Compound	Space group	System	lab value	Functional	Mean atomic volume [A^3/atom]
tetragonal C₃Si	P4̄m2	-	-	r2SCAN	8.0
monoclinic ZnMgCl₄	C2/m	(100) plane strained biaxially by +0.8%	-	MACE-MPA-0+D3(BJ) (machine-learned potential)	21.7
TiSnS4	P-3m1	+2.4% biaxial strain in the (0001) plane	-	LDA	20.3
monoclinic Ge₃Si₅	Cm	ε_[100] = +1.5%, uniaxial	-	Tersoff (force field)	21.1
monoclinic Pd₂Pt₂GeSi₃	Pm	-	-	r2SCAN	15.3
tetragonal AlTc₂	I4/mmm	-	-	optB88-vdW	14.3
SnGe2Si2	R3m	at 2 GPa	-	GFN1-xTB (tight binding)	24.2
monoclinic VTiGeSi₃	C2	-	-	PBE	13.9
monoclinic CSi₇	Cm	(001) plane strained biaxially by -0.75%	-	PBEsol	17.0
rhombohedral Sn₃Si₄Ge₇	R3m	(0001) plane strained biaxially by +1.5%	-	r2SCAN	25.0
tetragonal iron(II) sulfide	P4/nmm	(001) plane strained biaxially by +0.8%	unstrained FeS (P4/nmm): volume = 16.98 Å³/atom (diffraction)	PBE+D3(BJ)	15.7
tetragonal MoTaN	P4/nmm	-	volume = 12.34 Å³/atom (diffraction)	PBEsol	12.2
trigonal NbTaN₂	P3m1	-	-	PET-OMat-S (machine-learned potential)	13.4
monoclinic Pd₃Co₅	C2/m	-	-	PBEsol	12.2
MoSb	P-6m2	-	-	PBE	20.0
rock-salt cerium monoxide	-	-	-	SevenNet-0 (machine-learned potential)	15.5
tetragonal AlTa	P4/mmm	ε_[001] = +1%, uniaxial	-	PBEsol	16.5
zinc-blende hafnium nitride	-	(001) plane strained biaxially by -2.4%	unstrained HfN (Fm-3m): volume = 11.53 Å³/atom (diffraction)	PBE	14.3
rhombohedral Hg₅S₃Se₂	R3m	(0001) plane strained biaxially by +1%	-	PW91	28.8
monoclinic Hg₈Se₂Te₃S₃	Pm	-	-	PBE	31.5
hexagonal Zr₃Mg₂O₈	P6₃mc	-	-	PBE	12.9
WTaS3Se	P3m1	-	-	PBE+D3(BJ)	18.7
orthorhombic titanium monosilicide	Cmmm	(001) plane strained biaxially by +1.5%	-	PBE	14.9
rhombohedral yttrium orthoaluminate	R3̄c	-	YAlO3 (P63/mmc): volume = 12.34 Å³/atom (diffraction)	PBE	10.4